Within DFT (LDA), Ga2Al2PSb3 [R3m] is found to have a density of states within about 0.4 eV of the Fermi energy of 0.054 states/eV per atom. The point defect Vac_W^{0} in cubic TiW [Pm-3m] (supercell of 32 atoms) was studied in DFT-r2SCAN, where its density of states within about 0.4 eV of the Fermi energy equals 1.382 states/eV per atom. The point defect Vac_Nb^{0} (next to 6 Se) in hexagonal NbSSe [P-6m2] (supercell of 24 atoms) was studied in GFN1-xTB (tight binding), where its density of states within about 0.4 eV of the Fermi energy equals 0.973 states/eV per atom. Within DFT-PBE, the point defect Vac_Ru^{0} (next to 4 Al, 3 Nb and 1 Ti) in rhombohedral TiNbRu4Al2 [R-3m] (supercell of 32 atoms) (remark: doubtful) is found to have a density of states within about 0.4 eV of the Fermi energy of 0.520 states/eV per atom. A nanosheet of Nb3SnS8 was studied in GFN1-xTB (tight binding), where its density of states within about 0.4 eV of the Fermi energy equals 0.803 states/eV per atom. orthorhombic ordered Sn0.25Si0.25Ge0.5 [Pmm2] was studied in AM05, where its density of states within about 0.4 eV of the Fermi energy equals 0.054 states/eV per atom and its mixing enthalpy with respect to Pmma SnGe and Pmma SiGe equals 46.09 meV atom⁻¹. Within DFT-PBE, cubic Cu [Fm-3m] is found to have a density of states within about 0.4 eV of the Fermi energy of 0.286 states/eV per atom. Within DFT-r2SCAN, the point defect Va_V^{0} in cubic VPtSi [F-43m] (supercell of 24 atoms) (remark: doubtful) is found to have a density of states within about 0.4 eV of the Fermi energy of 0.490 states/eV per atom, a spin polarization near EF of 70.93 %, a cell spin magnetic moment of 3 μ_B and a maximum spin magnetic moment on a single atom of 0.712 μ_B. Within PW91, the point defect Ta_V in hexagonal Ca3VCAs2 [P-6m2] (sublattice concentration 1/4) is found to have a density of states within about 0.4 eV of the Fermi energy of 0.700 states/eV per atom, a spin polarization near EF of 7.06 %, a cell spin magnetic moment of 6.368 μ_B and a maximum spin magnetic moment on a single atom of 1.699 μ_B. Within DFT-r2SCAN, a neutral Ga vacancy (7-fold site) in Pt3Ga7 [Im-3m] (40-atom cell) is found to have a density of states within about 0.4 eV of the Fermi energy of 0.264 states/eV per atom. monoclinic PtTe2 [C2/m] was studied in PBE+D3(BJ), where its density of states within about 0.4 eV of the Fermi energy equals 0.386 states/eV per atom, its Drude ħω_p (rms average over x, y and z) equals 4.960 eV and its direction-averaged resistivity scaling figure of merit (ρ0λ) equals 15.28 10⁻¹⁶ Ω m². When PtTe2 (P-3m1) is measured, the plasma energy is 3.43 eV (in the basal plane, 10 K, Drude-Lorentz fit to infrared conductivity). The point defect Sc_Zr in tetragonal CaZrPt6 [P4/mmm] (sublattice concentration 1/4) was studied in DFT-PBE (remark: doubtful), where its density of states within about 0.4 eV of the Fermi energy equals 0.671 states/eV per atom. Within DFT-PBE, monoclinic ordered Sn0.1Ge0.7Si0.2 [Cm] is found to have a density of states within about 0.4 eV of the Fermi energy of 0.061 states/eV per atom. Within DFT-r2SCAN, the point defect Zr_Hf (next to 6 C) in rhombohedral Hf4C3N [R-3m] (25% Zr doping, in-plane biaxial strain of -0.5%, (0001) orientation (pseudocubic {111})) is found to have a density of states within about 0.4 eV of the Fermi energy of 0.142 states/eV per atom. Sc substituting for Zr in Hf3Zr2N5 [R-3m] (25% Sc) was studied in r2SCAN+SOC, where its density of states within about 0.4 eV of the Fermi energy equals 0.286 states/eV per atom. Ni8Ag2Cu2SnSb3 [I4/mmm] was studied in DFT-PBEsol, where its density of states within about 0.4 eV of the Fermi energy equals 0.543 states/eV per atom. Within DFT-PBE, the point defect N_i^{0} in rhombohedral ordered Hf0.5Ti0.5C [R-3m] (supercell of 28 atoms) is found to have a density of states within about 0.4 eV of the Fermi energy of 0.206 states/eV per atom. The point defect C_N (next to 2 Mo and 4 Nb) in orthorhombic NbMoN2 [Pmm2] (6.25% C-doped) was studied in DFT-PBE, where its density of states within about 0.4 eV of the Fermi energy equals 0.373 states/eV per atom. The point defect Ti_Nb in rhombohedral HfNbCN [R3m] (sublattice concentration 1/7) was studied in DFT-PBEsol, where its density of states within about 0.4 eV of the Fermi energy equals 0.317 states/eV per atom. The point defect Cu_Sb^{0} in tetragonal Cu3SbSe4 [I-42m] (supercell of 32 atoms) was studied in DFT (LDA), where its density of states within about 0.4 eV of the Fermi energy equals 0.506 states/eV per atom. Within DFT-PBEsol, a neutral N vacancy in rock-salt TiN [Fm-3m] (32-atom cell) (remark: doubtful: the k-mesh, or the interpolation on it, may be too coarse) is found to have a density of states within about 0.4 eV of the Fermi energy of 0.407 states/eV per atom. Within revPBE+D3(BJ), LiLaIn6 [P4/mmm] is found to have a density of states within about 0.4 eV of the Fermi energy of 0.454 states/eV per atom. The point defect Sn_In (site 3 of 3) in trigonal Ag7In3 [P3m1] (16.7% Sn-doped) was studied in PBE+D3, where its density of states within about 0.4 eV of the Fermi energy equals 0.321 states/eV per atom. Within DFT (LDA), the point defect Vac_O^{0} (4-fold site) in rhombohedral CuGaGe2O6 [R3] (supercell of 40 atoms) is found to have a density of states within about 0.4 eV of the Fermi energy of 0.153 states/eV per atom. hexagonal MgGa2P2 [P63/mmc] was studied in DFT-PBE, where its density of states within about 0.4 eV of the Fermi energy equals 0.079 states/eV per atom. Within DFT (LDA), the point defect F_O (4-fold site) in tetragonal Sr2ZrRuO6 [I4/m] (16.7% F-doped) is found to have a density of states within about 0.4 eV of the Fermi energy of 0.399 states/eV per atom, a spin polarization near EF of -40.93 %, a cell spin magnetic moment of 0.941 μ_B and a maximum spin magnetic moment on a single atom of 0.670 μ_B. The point defect P_S (site 2 of 4) in monoclinic ordered W0.75Mo0.25STe [Pm] (sublattice concentration 1/8) was studied in DFT (LDA), where its density of states within about 0.4 eV of the Fermi energy equals 0.281 states/eV per atom. Within MS2, Ti2NbRu3 [Cmmm] (remark: doubtful) is found to have a density of states within about 0.4 eV of the Fermi energy of 0.533 states/eV per atom. Cu3Sn [P63/mmc] was studied in PBE+D3(BJ), where its density of states within about 0.4 eV of the Fermi energy equals 0.262 states/eV per atom. rhombohedral Ti2NO [R-3m] was studied in DFT-PBEsol, where its density of states within about 0.4 eV of the Fermi energy equals 0.406 states/eV per atom. The point defect Vac_Te^{0} (next to 2 Sn and 1 Zr) in a sheet of ZrSnTe4 (supercell of 36 atoms) was studied in r2SCAN+D3(BJ), where its density of states within about 0.4 eV of the Fermi energy equals 0.317 states/eV per atom. Within PBE+D3(BJ), rhombohedral InBP2 [R3m] is found to have a density of states within about 0.4 eV of the Fermi energy of 0.091 states/eV per atom.